Calculated properties

W2Si3C5 (space group Imm2), uniaxial strain ∥ [010]: -3% | DFT (PBEsol) | volume 11.2 Å³/atom
Au-Cu-In compound Au2CuIn4 (space group R-3m) | PET-OMat-S (machine-learned potential) | volume 22.9 Å³/atom
Na2PbBr4 (sodium lead bromide) (space group C2/m) | PET-MAD-S 1.6 (machine-learned potential) | volume 31.8 Å³/atom
Ti2CrRu (space group Fm-3m) | rSCAN | volume 14.6 Å³/atom
Co-Pt-Ni-Al compound CoPtNi3Al5 (space group I4mm), (001) plane strained biaxially by -3% | DFT (PBEsol) | volume 12.0 Å³/atom
N2O (space group Pnma), at 2 GPa | PET-OMAD-S+D3(BJ) (machine-learned potential) | volume 12.5 Å³/atom
Zr2N2Te (space group Immm) | PET-OMat-S (machine-learned potential) | volume 19.8 Å³/atom
Sn2CdS3 (tin cadmium sulfide) (space group I4/mmm) | rVV10 | volume 24.4 Å³/atom
Sc4Ag2MgAl (space group R-3m) | BEEF-vdW | volume 21.1 Å³/atom
Sr-Ag-Ga compound Sr4Ag3Ga (space group Pmm2) | DFT (PBEsol) | volume 30.1 Å³/atom
LuSF (space group P4/nmm) | HSE06 hybrid DFT | volume 15.5 Å³/atom [expt.: LuSF (R-3m): volume 18.72 Å³/atom (diffraction)]
ordered Hf0.5Zr0.5SeTe (space group P-3m1), (0001) plane strained biaxially by +0.5% | r2SCAN+D3(BJ) | volume 28.3 Å³/atom
HfGa12 (space group Fm-3m) | PET-OMAD-S (machine-learned potential) | volume 22.1 Å³/atom
W-Mo compound W4Mo3 (space group R-3m), (0001) plane strained biaxially by -1.2% | EAM (force field) | volume 15.7 Å³/atom
Ni5Cu2Sn (space group I4/mmm) | SevenNet-0 (machine-learned potential) | volume 12.2 Å³/atom
HfNb3Co8Cu4 (space group Pm-3m) | r2SCAN meta-GGA | volume 12.4 Å³/atom
Co3AlS4 (cobalt aluminum sulfide) (space group I-42m) | DFT (PBEsol) | volume 15.7 Å³/atom
Ba-Sr-Hg compound BaSr2Hg4 (space group Immm), (001) plane strained biaxially by -3% | HSE06 hybrid DFT | volume 32.9 Å³/atom
InGa4Al2Sb7 (indium gallium aluminum antimonide) (space group R3m), (0001) plane strained biaxially by -4.5% | PET-OMAD-S (machine-learned potential) | volume 27.7 Å³/atom
NpBr3 (space group P63/m), +0.8% biaxial strain in the (0001) plane | CHGNet 0.3.0 (machine-learned potential) (remark: doubtful: it relaxed to a cell whose proportions differ from the given one's by over 8%) | volume 32.9 Å³/atom [expt.: unstrained NpBr3 (P63/m): volume 29.73 Å³/atom (diffraction)]
VN (vanadium nitride) (space group I4_1md) | r2SCAN0 | volume 8.3 Å³/atom [expt.: VN (Fm-3m): volume 8.79 Å³/atom (diffraction)]
Mg2Sc2O5 (magnesium scandium oxide) (space group P6_3/mmc), uniaxial strain ∥ [1-100]: -3% | DFT (PBEsol) | volume 12.1 Å³/atom
C2H4N2S2 (space group P21/c), at 4 GPa | vdW-DF2 | volume 11.0 Å³/atom
ordered Hf0.5Ti0.5Zr2Sn2 (space group P4/m) | DFT (PBEsol) | volume 21.6 Å³/atom
Pd-Cd compound Pd7Cd (space group Fm-3m), (110) plane strained biaxially by -2.4% | r2SCAN meta-GGA | volume 15.1 Å³/atom
Cr4Ba2As4N (space group Pmmm), ferromagnetically ordered | DFT (PBEsol) | volume 19.1 Å³/atom
TiNbMoCu (space group Pmmm), +0.5% biaxial strain in the (001) plane | DFT (PBEsol) | volume 15.2 Å³/atom
Mn-Fe-Sn compound MnFeSn (space group Pnma) | PET-OMat-S (machine-learned potential) | volume 15.6 Å³/atom
C14H22Cl2Cu2N4O2 (space group P-1), at a pressure of 6 GPa | r2SCAN+D3(BJ) | volume 7.5 Å³/atom [expt.: C14H22Cl2Cu2N4O2 (P-1) at ambient pressure: volume 9.98 Å³/atom (293 K, diffraction)]
BaFeCoO6 (barium iron cobalt oxide) (space group P312), at a pressure of 1.5 GPa | CHGNet 0.3.0 (machine-learned potential) | volume 13.6 Å³/atom
Ga4N2AsSb (space group Pmm2) | HSE06 hybrid DFT | volume 18.4 Å³/atom
FeGa2Ag3SeS5 (space group P1) | PET-OMat-S (machine-learned potential) | volume 22.4 Å³/atom